First-principles data

compound	space group	measured	method	volume [Å³ per atom]
Ga₆Cs₂Ge₃Te₁₄	P-3m1, #164	volume = 33.63 Å³/atom (293 K, diffraction)	r²SCAN+rVV10	34